CaCo₄O₈ in R3̄m, No. 166; PET-OMat-S (machine-learned potential); volume: 12 Å³/atom
TiW₂ in Fmmm, No. 69; CHGNet 0.3.0 (machine-learned potential); volume: 16 Å³/atom
ordered Sc₀.₆In₀.₄N in R3̄m, No. 166, -1.2% biaxial strain in the (0001) plane; PET-OMAD-S (machine-learned potential); volume: 12 Å³/atom
NiCu in Cmmm, No. 65; PET-OMat-S (machine-learned potential); volume: 11 Å³/atom
HfTi₂Nb₃N₆ in C2/m, No. 12, -1% uniaxial strain along [001]; SevenNet-0 (machine-learned potential); volume: 11 Å³/atom
ordered Hf₀.₅Ti₀.₅N in P6̄m2, No. 187; PET-MAD-S 1.6 (machine-learned potential); volume: 11 Å³/atom
KLiSnN₂ in P4̄m2, No. 115; PET-OMat-S (machine-learned potential); volume: 18 Å³/atom
Nb₃RuCN₂ in I4mm, No. 107, at 4 GPa; SevenNet-0 (machine-learned potential); volume: 12 Å³/atom
Re (rhenium) in P6₃/mmc, No. 194, +1% uniaxial strain along [0001]; PET-MAD-S 1.6 (machine-learned potential); volume: 15 Å³/atom
Zr₂Nb₃C₂N₃ in R3m, No. 160, at 6 GPa; CHGNet 0.3.0 (machine-learned potential); volume: 11 Å³/atom
Pb₃Zr₂TiO₉ in Amm2, No. 38; PBEsol; volume: 14 Å³/atom
scheelite-type silver(I) perrhenate, +2.4% biaxial strain in the (100) plane; WC; volume: 14 Å³/atom [experiment: unstrained AgReO4 (I41/a): volume 14.18 Å³/atom (297 K, diffraction)]
ordered BaZr₀.₅Hf₀.₅O₃ in Fm3̄m, No. 225; SCAN; volume: 15 Å³/atom
ZrGe (zirconium monogermanide) in Fm3̄m, No. 225; PBE; volume: 21 Å³/atom
GeSi₂O₆ in C222, No. 21; PBE; volume: 15 Å³/atom
PbSnSe₂ in R3̄m, No. 166, at 2 GPa; PET-OMat-S (machine-learned potential); volume: 28 Å³/atom